Computed values

When unstrained BaTiO3 (Amm2) is measured, the volume is 12.87 Å³/atom (diffraction).
Task: estimate the optB88-vdW result for BaTiO3 (Amm2) (-1% biaxial strain in the (001) plane).
Answer: average volume per atom 13 Å³ per atom

Task: estimate the DFT-PBE result for an isolated sheet of Ge2SSe (+1% biaxial strain in its plane).
Answer: hole eff. mass (directional harmonic avg.) 0.204 m0

Q: What does PBE+D3(BJ) give for NiPS3 (C2/m) (+3.6% uniaxial strain along [010]) (remark: not the ground state; doubtful: the average over energy may be far from the value at the Fermi level itself, and can even change the other way)?
A: The DOS near EF (about ±0.2 eV) is 0.301 states/eV per atom.

Q: What does WC give for monoclinic Co4HfZrSi4 (C2/m, monoclinic) (+1% biaxial strain in the (010) plane)?
A: The DOS near EF (about ±0.2 eV) is 0.529 states/eV per atom.

Q: What does SCAN give for hexagonal TaVN2 (P-6m2, hexagonal) (P-6m2 order with 33% unlike pairs)?
A: The DOS near EF (about ±0.4 eV) is 0.541 states/eV per atom.

Experiment gives SrZnPF (P4/nmm) a volume of 18.31 Å³/atom (diffraction).
Task: estimate the DFT-PBEsol result for tetragonal SrZnPF (P4/nmm, tetragonal).
Answer: average volume per atom 18 Å³ per atom

Task: estimate the DFT-r2SCAN result for monoclinic LiInW2O8 (P2, monoclinic) (remark: doubtful: it includes the strain energy of another functional's geometry).
Answer: enthalpy of formation -2.3 eV per atom

Task: estimate the LAK result for tetragonal CoPtCu (I4mm, tetragonal) (on the lattice of CoNiCu).
Answer: DOS near EF (about ±0.2 eV) 0.554 states/eV per atom, avg. Fermi velocity vF 5.059 10⁵ m/s, spin polarisation near the Fermi level -45.78 % and maximum spin magnetic moment on a single atom 1.999 Bohr magnetons